Computed values

Compound, Space group, Case, Functional, Remark, Result, experiment
gamma-indium(II) selenide, R3m, -, "MPB, on r2SCAN+rVV10 with the gap of HSE06", -, shortest wavelength at which a waveguide's dispersion is anomalous 1386 nm, -
copper cadmium tin sulfide (Cu2CdSn3S8), R-3m, -, Slack's formula on r2SCAN's elastic constants, -, lattice thermal conductivity at 300 K by Slack's formula 1.8 W/(m K), -
4H-barium rhodate, P63/mmc, -, r²SCAN, -, formation energy -1.8 eV/atom, -
pilsenite (Bi4Te3), R-3m, -, r2SCAN+rVV10, -, bulk modulus 36 GPa, -
wolframite-type manganese tungsten oxide, -, temperature: 300, HSE06, -, share of the heat-carrying phonons' scattering that is by four-phonon collisions at 300 K by the Boltzmann equation in HSE06 6.7 %; free path beyond which half of the heat is carried at 300 K by the Boltzmann equation in HSE06 12.9 nm, -
digallium tetrabromide, Pnna, -, G₀W₀@r2SCAN, -, "electrons' onset of fast impact ionisation by G0W0 8.19 eV; computed band gap by G0W0, as the ionisation rates use it 5.79 eV; holes' onset of fast impact ionisation by G0W0 13.4 eV; lifetime of electrons 15 eV above the conduction bottom by G0W0 0.93 fs", -
La2NF, R-3m, -, r²SCAN, -, least plasma energy over polarisations 2.63 eV; ratio of the second-greatest to the greatest of the three principal plasma energies 1; share of sunlight that a flat surface absorbs 38 %; transmittance of daylight through a film 10 nm thick 68 %; plasmonic quality −ε1/ε2 at 633 nm 1.36; reflectance at 633 nm 68 %, -
calcium manganese germanide (CaMnGe), P4/nmm, (001) face, r²SCAN, -, ionization potential 2.2 eV, -
tin vanadium oxide (SnVO4), I41md, -, HSE06, -, computed least direct gap 2.74 eV, -
calcium nickel oxide (Ca2NiO4), I4/mmm, -, r²SCAN, -, formation energy -2.2 eV/atom, -
Mg4Te3Se, Pmm2, -, r2SCAN+rVV10, -, lattice thermal conductivity in its best direction at 300 K by the Boltzmann equation in r2SCAN 10.99 W/(m K), -
Sr3AsP2, P-62m, -, r2SCAN+rVV10, -, formation energy -1.3 eV/atom, -
thulium palladium silicide (TmPd2Si), Pnma, -, r²SCAN, 4f moments left out, magnetic moment 0.0 μB/atom, -
intermetallic LiPtAl2, Fm-3m, -, r²SCAN, -, depth of absorption at 30.4 nm by TDDFT 21.7 nm; depth of absorption at 58.4 nm by TDDFT 22.3 nm; reflectance at 30.4 nm by TDDFT 0.60 %; reflectance at 58.4 nm by TDDFT 7.1 %, -
diantimony triselenide, P21/c, -, r2SCAN+rVV10, -, volume 29 Å³/atom, Sb2Se3 (Pnma): volume = 26.92 Å³/atom (diffraction)
CaGeN2, I-42d, -, r2SCANh, -, volume 13 Å³/atom, -
Zn4BeS5, I-4, temperature: 300, Boltzmann equation in the hybrid HSE06, -, "mean lattice thermal conductivity at 300 K by the Boltzmann equation in HSE06 17.86 W/(m K); lattice thermal conductivity in HSE06 at 300 K in the worst direction 17.4 W/(m K); ratio of the best direction's lattice thermal conductivity to the worst's at 300 K by the Boltzmann equation in HSE06 1.04; mean width of the phonons, as a share of their frequency, at 300 K by the Boltzmann equation in HSE06 0.90 %; share of the lattice thermal conductivity that is tunnelling between modes at 300 K by the Boltzmann equation in HSE06 1.00 %", -
orthorhombic praseodymium scandium oxide, -, -, HSE06, 4f levels left out, computed least direct gap 6.11 eV, band gap = 4.74 eV
barium tellurate, P21/c, -, r²SCAN, -, density 5.38 g/cm³; energy above competing phases -45 meV/atom; cohesive energy 4.56 eV/atom, -
Ti3ON, C2/m, -, r²SCAN, -, density 5.16 g/cm³; energy above competing phases 52 meV/atom; cohesive energy 6.28 eV/atom; states at Fermi level 0.59 per eV per atom, -
ordered Cd0.25Zn0.75Se, P-43m, "gap: G0W0, wavelength: 532, pitch: 239, height: 266", "Meep, on r2SCAN+rVV10 with the gap of G₀W₀@r2SCAN", -, efficiency of a flat lens's zone at 532 nm 67.5 %, -
indium fluoride (In2F3), P21/c, -, r2SCAN+rVV10, -, shear modulus 6 GPa; Young's modulus 16 GPa, -
titanium niobium boride (TiNbB4), P6/mmm, -, r²SCAN, -, magnetic moment 0.0 μB/atom, -
β-Ge3N4, P63/m, (11-20) surface, r²SCAN, -, ionization potential 5.4 eV, -
AuCu3-type ThSn3, Pm-3m, -, "r2SCAN+rVV10, from the optical spectrum", -, plasma energy of the free electrons 7.44 eV, -
zinc beryllium oxide (ZnBeO2), I-42d, "temperature: 300, bands: hse06, carriers: electrons, doping: 19", phonons at Γ and the response to a field (r2SCAN), -, "static permittivity, as AMSET was given it 8.5; polar phonon's effective energy 76 meV", -
intermetallic BaAg2Au4, I4/mmm, -, r²SCAN, -, formation energy -0.4 eV/atom, -
Sb2SeS2, R-3m, -, "AMSET without the carriers' screening of phonons (r2SCAN's bands fitted to HSE06's, with spin-orbit coupling)", -, mobility of electrons at 600 K by AMSET 56 cm²/(V s); peak power factor with electrons at 600 K by AMSET 5.4 μW/(cm K²); Seebeck coefficient with 10¹⁹ electrons per cm³ at 600 K by AMSET -236 μV/K; peak figure of merit with electrons at 600 K for an assumed lattice 0.27; mobility of electrons at 600 K by AMSET along the second-best axis 81 cm²/(V s); rate at which polar phonons scatter electrons in the pure crystal at 600 K 111.6 per ps, -
BaTi2Nb2O6, I4/mmm, -, HSE06, -, computed band gap 0.0 eV, -
AgMg2GaTe4, I-42m, -, r²SCAN, -, electronic permittivity by r2SCAN 6.75, -
Pd14AlSn, P4/mmm, -, r²SCAN, -, bulk modulus 180 GPa, -
Ba3Yb2O5Te, P4/mmm, -, r²SCAN, -, formation energy -3.0 eV/atom, -